Computed values

r2SCAN meta-GGA predicts that VIr3 (#194) has a computed VBM–CBM gap of 0.00 eV. DD-PBE0 predicts that CsSrH2F (#123) (on the lattice of CsCaH2F) has a computed VBM–CBM gap of 4.82 eV. r2SCAN meta-GGA predicts that Al2AsBi (#21) (on the lattice of Al2AsSb) has a computed VBM–CBM gap of 1.10 eV. DFT (PBEsol) predicts that K2RbBiF6 (#146) (+2% biaxial strain in the (11-20) plane) has a computed VBM–CBM gap of 4.90 eV. DFT (PBEsol) gives AgAuIn4 (#123) a lowest zone-centre optic mode frequency (negative when imaginary) of 54.04 1/cm, an e-ph resistivity at 300 K (I ∥ ab) of 8.221 uOhm cm, a ρ_ph(300 K) along c of 8.520 uOhm cm, a λ_ep of 0.412 and an electronic mean free path at T = 300 K of 14.09 nm. rVV10 predicts that As4O5 (#11) has a G_Hill of 5.79 GPa, a VRH Young's modulus of 15.48 GPa and a ν_H of 0.337. MACE-MPA-0 (machine-learned potential) gives Hf3ZrN4 (#65) a ΔE_f of -1.80 eV/atom. DFT (PBEsol) predicts that Au2Ni2AsP (#99) (remark: doubtful: the cell is unstable against strain in DFT) has an elastic stiffness coefficient c11 of 171.7 GPa, an elastic stiffness coefficient c12 of 121.5 GPa, an elastic stiffness coefficient c13 of 133.8 GPa, an elastic stiffness coefficient c33 of 255.7 GPa and an elastic stiffness coefficient c44 of -42.09 GPa. r2SCAN+D3(BJ)-ATM+SOC predicts that SrZrO3 (Pnma) (+1% biaxial strain in the (001) plane) has a mean atomic volume of 14.0 Å3/atom. In the lab, unstrained SrZrO3 (Pnma) shows a volume of 13.79 Å³/atom (diffraction). HISS predicts that HgGa4Bi4Te (R3m) has a mean atomic volume of 31.9 Å3/atom. DFT (PBEsol) predicts that H4NF (#186) (at 6 GPa) (remark: without LO-TO splitting) has a maximum zone-center phonon frequency (no LO-TO splitting) of 3150 1/cm. Experimentally, H4NF (P63mc) at ambient pressure has a highest zone-centre phonon of 2876 cm⁻¹ (powder, Raman spectroscopy). HSE06 hybrid DFT predicts that Sn3ZnSe4 (#38) (on the lattice of Cd3ZnSe4) has a computed VBM–CBM gap of 0.00 eV. DFT-LDA gives VW3CN3 (Amm2) a DOS within ~0.2 eV of E_F of 0.418 states/eV per atom. HSE06+D3(BJ) predicts that LuBiO2I2 (#99) has a computed VBM–CBM gap of 2.83 eV. r2SCAN meta-GGA gives Bi5SbWO12 (#1) (+4.5% biaxial strain in the (010) plane) a mean atomic volume of 16.5 Å3/atom. HSE06 hybrid DFT gives In3B2NAs4 (#160) a mean atomic volume of 19.4 Å3/atom. DFT-LDA predicts that GaB2N2P (P3m1) has a DOS within ~0.4 eV of E_F of 0.109 states/eV per atom. BLYP predicts that Ti3MoIr2 (#65) (remark: doubtful: it includes the strain energy of another functional's geometry) has a ΔE_f of -0.77 eV/atom. DFT-LDA gives La2AgSi3 (#187) a computed VBM–CBM gap of 0.00 eV. optB88-vdW gives RbNaMg2P2 (#99) an electron effective mass of 0.19 m_e. DFT (PBEsol) predicts that Sc4Sb3Se (#221) (remark: without LO-TO splitting) has a maximum zone-center phonon frequency (no LO-TO splitting) of 245 1/cm. r2SCAN+D3(BJ) predicts that beta-vanadium pentoxide (#11) (-1.2% biaxial strain in the (001) plane) has a lattice parameter a of 6.192 Å, a b-axis length of 3.492 Å, a unit cell dimension c of 7.199 Å, a theoretical density of 3.880 g cm⁻³, a mean NN distance of 1.683 Å and a shortest O–X distance (X in the first shell) of 1.559 Å. In the lab, V2O5 (P21/m) shows a = 7.102, b = 3.567, c = 6.274 Å (powder X-ray diffraction, on the paper's own axes). In the lab, unstrained V2O5 (orthorhombic, Pmmn) shows a density of 3.371 g/cm³ (293 K, calculated from X-ray cell). AK13 gives CaSnN2 (#122) an electron effective mass of 0.45 m_e. r2SCAN+rVV10 predicts that Sr2MnTeO6 (#87) (remark: not the ground state) has a maximum local spin moment of 4.306 μ_B.